Calculated properties

We ran DFT (PBE) on MgCd2ZnS4 (space group Pmmm) (at 3 GPa) and found that its unit-cell edge length a is 3.742 angstrom, its unit-cell parameter b is 5.290 angstrom, its c is 7.477 angstrom, its calculated density is 4.967 g/cm³, its nearest-neighbor distance averaged over all atoms is 2.629 angstrom and its smallest first-neighbour distance of sulfur is 2.610 angstrom.
We ran r2SCAN meta-GGA on ZrCo3B2 (space group P6/mmm) (+2% uniaxial strain along [11-20]) (remark: doubtful) and found that its E(ε) − E(0) is 3.704 meV per atom.
We ran DFT (PBE) on Ge5C (space group P3m1) and found that its average volume per atom is 20.1 Å³/atom.
When ZnCd3O4 (space group Imm2) is calculated with DFT (PBE) (remark: doubtful), the near-Fermi-level density of states (DOS, window half-width ≈ 0.2 eV) is 0.021 states/eV per atom.
We ran DFT (PBE) on fluorite-type Al2Pt (space group Fm-3m) and found that its formation energy from the elements is -0.89 eV/atom. Experiment gives it a formation enthalpy of -252 kJ/mol (quoted from the de Boer and Pretorius compilations).
We ran DFT (PBE) on Fe11ReY (space group Imm2) and found that its formation energy from the elements is -0.02 eV/atom.
When WTaB4 (space group P-6m2) is calculated with r2SCAN meta-GGA, the near-Fermi-level density of states (DOS, window half-width ≈ 0.4 eV) is 0.216 states/eV per atom.
We ran PET-OMat-S (machine-learned potential) on HgCd3S2Te2 (space group P3m1) and found that its formation energy from the elements is -0.39 eV/atom.
When InScO3 (space group R3c) is calculated with DFT (PBEsol), the formation energy from the elements is -2.62 eV/atom.
When Fe3PdMn3 (space group R3) is calculated with DFT (PBEsol) (remark: doubtful), the calculated density is 9.629 g/cm³, the nearest-neighbor distance averaged over all atoms is 2.354 angstrom, the unit-cell edge length a is 6.541 angstrom, the c is 6.127 angstrom and the average distance from the Mn site to its 12 nearest neighbors is 2.476 angstrom.
When wurtzite AlSb (space group P63mc) is calculated with WC, the average volume per atom is 29.6 Å³/atom. Experimentally, AlSb (F-43m) has a volume of 28.86 Å³/atom (diffraction).
We ran rev-vdW-DF2 on Mo3WTe8 (space group Pmm2) (-1% uniaxial strain parallel to [100]) (remark: doubtful) and found that its hole conductivity effective mass (directional harmonic mean) is 0.659 m₀.
When GaIn5N6 (space group P3m1) (-2% uniaxial strain parallel to [11-20]) is calculated with r2SCAN meta-GGA, the average strain perpendicular to the loading direction is 0.596 %.
When Mg2PbSeTe2 (space group Imm2) is calculated with SCAN, the calculated band-gap energy is 1.51 eV.
When Zn3HgSe2Te2 (space group Pmm2) is calculated with PET-MAD-S 1.6+D3(BJ) (machine-learned potential), the arithmetic mean of the Voigt and Reuss shear moduli is 22.69 GPa, the Young's modulus E in the Hill approximation is 59.51 GPa, the Poisson's ratio (Voigt–Reuss–Hill average) is 0.311, the longitudinal sound velocity v_l (polycrystalline) is 3.625 km s⁻¹, the polycrystalline transverse sound velocity is 1.898 km s⁻¹ and the Θ_D (elastic) is 211.5 K.
We ran PBE+D3(BJ) on Sn2SSe3 (space group Pm) (+2.4% uniaxial strain parallel to [001]) and found that its unit-cell edge length a is 5.885 angstrom, its unit-cell parameter b is 3.778 angstrom, its c is 6.719 angstrom, its calculated density is 5.630 g/cm³, its nearest-neighbor distance averaged over all atoms is 2.671 angstrom and its smallest first-neighbour distance of sulfur is 2.616 angstrom.